Computed values

crystal; space group; system; method; remark; result; measured
C8H8BrNS2; No. 4; -; rVV10; -; average volume per atom 11.9 A^3/atom; -
Sn3Zn2Te5; No. 166; at 2 GPa; r²SCAN; -; average volume per atom 27.4 A^3/atom; -
Rh5Ni3; Cmmm; -; MACE-MPA-0 (machine-learned potential); -; "G_VRH 106.4 GPa; Young's modulus (Voigt–Reuss–Hill average) 277.0 GPa; Poisson's ratio (Hill) 0.301; longitudinal wave velocity of the polycrystalline aggregate 5.868 km/s; isotropic aggregate VS 3.129 km/s; elastic Debye temperature θD 440.5 K"; -
Cd2Zn4SSe5; No. 8; -; PET-MAD-S 1.6 (machine-learned potential); without LO-TO splitting; maximum zone-center phonon frequency (no LO-TO splitting) 301 cm⁻¹; -
Pt2Cu4Al; No. 160; -; HSE; -; calculated band gap 0.00 eV; -
PtMoO4; No. 18; -; LDA; doubtful: it includes the strain energy of another functional's geometry; ΔE vs. P2/c order 49.17 meV per atom; -
Sr2MgO2I2; C2/m; -1% biaxial strain in the (001) plane; HSE; -; average volume per atom 25.1 A^3/atom; -
33R-SiC; No. 160; -1.2% (10-10) biaxial strain; HSE; -; calculated Eg^dir 4.126 eV; unstrained SiC (cubic, F-43m): smallest direct gap = 6.0 eV (300 K)
C4H4I2; P-1; -; GW (G₀W₀@r2SCAN); -; calculated band gap 4.91 eV; -
Cu2Cr3TaS8; R-3m; -; LDA; not the ground state; magnetic moment per atom 0.62 μ_B/atom; -
cubic ScB12; -; at 1.5 GPa; r²SCAN; -; average volume per atom 7.8 A^3/atom; ScB12 (Fm-3m) at ambient pressure: volume = 7.80 Å³/atom (diffraction)
HfSn2TiS8; C2/m; -; GGA-PBEsol; doubtful: the gap is so narrow that the bands may be crossed or inverted; calculated band gap 0.07 eV; -
V3Co7; No. 12; -0.5% (100) biaxial strain; r²SCAN; -; average volume per atom 10.7 A^3/atom; -
HgMg4Se2Te3; No. 160; uniaxial [11-20] strain of +1.6%; PBE0; -; calculated band gap 2.16 eV; -
ZrHf4Co; No. 123; uniaxial [001] strain of -2.4%; SCAN+rVV10; -; DOS within ~0.2 eV of EF 1.064 states/eV per atom; -
CdHg2S2Se; No. 160; -1.5% (0001) biaxial strain; HSE; -; average volume per atom 26.6 A^3/atom; -